Computed values

[PBEsol] Sr2Bi2O7 in Imma, -1% biaxial strain in the (010) plane (remark: without LO-TO splitting): highest optical phonon frequency at Γ = 670 1/cm
[PBEsol] Pb₂Sn₂Se₂TeS in #8, -0.8% uniaxial strain along [010] (remark: doubtful: this method may have relaxed the cell to another structure than the given one; without LO-TO splitting): highest optical phonon frequency at Γ = 170 1/cm
[PET-OMAD-S+D3(BJ) (machine-learned potential)] SiCl₃ in #148, at 6 GPa (remark: without LO-TO splitting): highest optical phonon frequency at Γ = 654 1/cm
[r²SCAN] Fr₂RhF₅ in #123, -2% biaxial strain in the (001) plane (remark: without LO-TO splitting): highest optical phonon frequency at Γ = 514 1/cm
[PBEsol] Ca₂Cd₃ZnO₆ in #5 (remark: without LO-TO splitting): highest optical phonon frequency at Γ = 589 1/cm
[PBEsol] YNi₄Ga in #65, on the lattice of YNi4Si (remark: without LO-TO splitting): highest optical phonon frequency at Γ = 348 1/cm
[r²SCAN] Cu2HgSnTe4 in I-42m (remark: without LO-TO splitting): highest optical phonon frequency at Γ = 187 1/cm
[PBEsol] Ga2BAlN3As in Pm (remark: without LO-TO splitting): highest optical phonon frequency at Γ = 876 1/cm
[rev-vdW-DF2] Si₂S₃ in #166, on the lattice of Ge2S3 (remark: without LO-TO splitting): highest optical phonon frequency at Γ = 418 1/cm
[r²SCAN] FrGaO2 in I-42d, -3.6% biaxial strain in the (001) plane, other dimensions held (remark: without LO-TO splitting): highest optical phonon frequency at Γ = 878 1/cm
[MACE-MPA-0 (machine-learned potential)] Mn₂RuAl₃ in #123 (remark: without LO-TO splitting): highest optical phonon frequency at Γ = 351 1/cm
[HSE06] chalcopyrite CdGeP2 in I-42d, -1% biaxial strain in the (110) plane (remark: without LO-TO splitting): highest optical phonon frequency at Γ = 401 1/cm
[PET-OMat-S (machine-learned potential)] Na2AgInSe2 in P-6m2 (remark: without LO-TO splitting): highest optical phonon frequency at Γ = 173 1/cm
[PBEsol] Mg5ZnS2Te4 in P3m1, +1.2% biaxial strain in the (0001) plane (remark: without LO-TO splitting): highest optical phonon frequency at Γ = 364 1/cm
[PBEsol] MgAl₂O₄ spinel in #227, -0.8% biaxial strain in the (111) plane (remark: without LO-TO splitting): highest optical phonon frequency at Γ = 757 1/cm; vs experiment: unstrained MgAl2O4 (cubic spinel, Fd-3m): highest zone-centre phonon = 768 cm⁻¹ (single crystal, confocal Raman)
[PBEsol] LaScNi₂Al₂ in #164 (remark: without LO-TO splitting): highest optical phonon frequency at Γ = 334 1/cm
[PBEsol] HgSc₂Se₄ in #111 (remark: without LO-TO splitting): highest optical phonon frequency at Γ = 285 1/cm
[MACE-MPA-0 (machine-learned potential)] K₂H₆GeO₆ in #148 (remark: without LO-TO splitting): highest optical phonon frequency at Γ = 3435 1/cm
[r²SCAN] CsK2Au3Bi2 in R-3m, on the lattice of CsRb2Au3Bi2 (remark: without LO-TO splitting): highest optical phonon frequency at Γ = 153 1/cm
[r²SCAN] YAuGe in #186 (remark: without LO-TO splitting): highest optical phonon frequency at Γ = 199 1/cm
[PBEsol] TiTe₃ in #123 (remark: without LO-TO splitting): highest optical phonon frequency at Γ = 175 1/cm
[HSE06+D3(BJ)] SiBiTe3 in R-3 (remark: without LO-TO splitting): highest optical phonon frequency at Γ = 514 1/cm
[r²SCAN] Y₃CuZrS₇ in #186 (remark: without LO-TO splitting): highest optical phonon frequency at Γ = 397 1/cm
[LDA] CdCN₂ in #166 (remark: without LO-TO splitting): highest optical phonon frequency at Γ = 2055 1/cm
[r2SCAN+rVV10] Zr₃S₅Se in #146 (remark: without LO-TO splitting): highest optical phonon frequency at Γ = 323 1/cm
[PET-OMat-S (machine-learned potential)] KLuIn2Br6 in R3 (remark: without LO-TO splitting): highest optical phonon frequency at Γ = 158 1/cm
[r²SCAN] Co₇Ag in #225, on the lattice of Co7Cu (remark: without LO-TO splitting): highest optical phonon frequency at Γ = 349 1/cm
[PET-OMat-S (machine-learned potential)] Na₂ZnSiTe₄ in #82 (remark: without LO-TO splitting): highest optical phonon frequency at Γ = 339 1/cm
[PBEsol] Ag2ZnSiS4 in Pc, -3% uniaxial strain along [001] (remark: without LO-TO splitting): highest optical phonon frequency at Γ = 514 1/cm
[PBEsol] ordered ZnS₀.₈Te₀.₂ in #156, -3% uniaxial strain along [1-100], other dimensions held (remark: without LO-TO splitting): highest optical phonon frequency at Γ = 348 1/cm
[PBEsol] AgPF₄ in #123 (remark: without LO-TO splitting): highest optical phonon frequency at Γ = 414 1/cm
[EAM (force field)] PtNi₅ in #123 (remark: without LO-TO splitting): highest optical phonon frequency at Γ = 306 1/cm